DFT results

| crystal | space group | case | theory | remark | calculated band gap [eV] | experiment |
|---|---|---|---|---|---|---|
| B₃Sb₂As | Imm2, no. 44 | - | HSE06@PBE | - | 1.24 | - |
| alpha-Sn | Fd-3m | -0.8% biaxial strain in the (110) plane | PBEsol | - | 0.00 | unstrained Sn (α, Fd-3m): band gap 0.0 eV (300 K) |
| rock-salt sodium fluoride | Fm3̄m, no. 225 | +1% equibiaxial strain in (001), other strain components zero | WC | - | 6.14 | unstrained NaF (NaCl structure, Fm-3m): band gap 11.6 eV |
| Cu4I3Cl | P-43m | - | B3LYP | - | 2.82 | - |
| ordered Sn₀.₅Ge₀.₅S₀.₅Se₀.₅ | R3m, no. 160 | -1.5% isotropic strain within the (0001) plane | revPBE | doubtful: the gap is so narrow that the bands may be crossed or inverted | 0.13 | - |
| ordered Sc₀.₅Ga₀.₅N | R3̄m, no. 166 | - | PBE | - | 0.85 | - |
| ordered KMg₀.₅Zn₀.₅F₃ | Fm3̄m, no. 225 | - | HSE06@PBE | - | 8.25 | - |
| LiInSi | F-43m | - | AM05 | - | 0.19 | - |
| cubic SrF2 | Fm-3m | - | HSE06@PBE | - | 9.13 | - |
| D022 vanadium trialuminide | - | +3% isotropic strain within the (001) plane | PW91 | - | 0.00 | - |
| B2AsSb | P-4m2 | +2% biaxial strain in the (100) plane | HSE06@PBE | - | 1.23 | - |
| indium metal (In) | I4/mmm, no. 139 | - | PBE+D3 | - | 0.00 | band gap 0 eV (a metal, no gap) |
| zinc-blende InP | F-43m | at 4 GPa | HSE06 | - | 1.81 | InP (cubic (-43m), F-43m) at ambient pressure: band gap 1.35 eV |
| GaBAs2 | P-4m2 | -2% biaxial strain in the (001) plane | MS2 | - | 0.40 | - |
| TiTaIr2 | P4/mmm | - | WC | - | 0.00 | - |
| alpha-hafnium metal | - | -2% isotropic strain within the (0001) plane | PBEsol | - | 0.00 | unstrained Hf (hcp, P63/mmc): band gap 0 eV (a metal, no gap) |
| Al2AsP | P-4m2 | - | revPBE+D3(BJ) | - | 1.20 | - |
| GaScYN₃ | P3m1, no. 156 | - | PBE0 | - | 2.55 | - |
| Mg3NF3 | Pm-3m | +2.4% biaxial strain in the (111) plane, other dimensions held | GW (G0W0@PBE) | - | 5.93 | - |
| rhombohedral perovskite lanthanum aluminum oxide | - | +0.5% isotropic strain within the (0001) plane | r2SCAN | - | 4.59 | unstrained LaAlO3 (R-3c): band gap 5.6 eV (single crystal, optical measurement) |
| NbNaO₂ | P6₃/mmc, no. 194 | - | LDA | - | 1.47 | - |
| KTaO3 | Pm-3m | at 2 GPa | AM05 | - | 2.01 | KTaO3 (Pm-3m) at ambient pressure: band gap 3.5 eV (powder, diffuse reflectance) |
| Pb | Fm-3m | at 2 GPa | r2SCAN+rVV10 | - | 0.00 | Pb (Fm-3m) at ambient pressure: band gap 0 eV (a metal, no gap) |
| GaAlAs2 | I-42d | on the lattice of GaAlP2 | PBEsol | - | 1.11 | - |
| zinc-blende lead sulphide | - | - | PBEsol | - | 0.63 | PbS (phase not stated): band gap 0.41 eV (bulk value) |
| V2AlC MAX phase | P63/mmc | at 6 GPa | PBEsol | - | 0.00 | V2AlC (MAX phase, P63/mmc) at ambient pressure: band gap 0 eV (a metal, no gap) |
| orthorhombic osmium diboride | Pmmn, no. 59 | +2.4% equibiaxial strain in (010), other strain components zero | PBEsol | - | 0.00 | unstrained OsB2 (Pmmn): band gap 0 eV (a metal, no gap) |
| thallium bismuth ditelluride (TlBiTe₂) | R3̄m, no. 166 | - | PBE0 | - | 1.05 | - |
| CsRb2I3 | P-3m1 | - | PBEsol | - | 3.52 | - |
| TiTaCu2 | Pmmm | - | r2SCAN | - | 0.00 | - |
| pyrite FeS2 | Pa-3 | - | PBE | - | 0.41 | - |
| CaC2-type barium dioxide | - | pressure: 10 GPa | HSE06@PBE | - | 3.85 | - |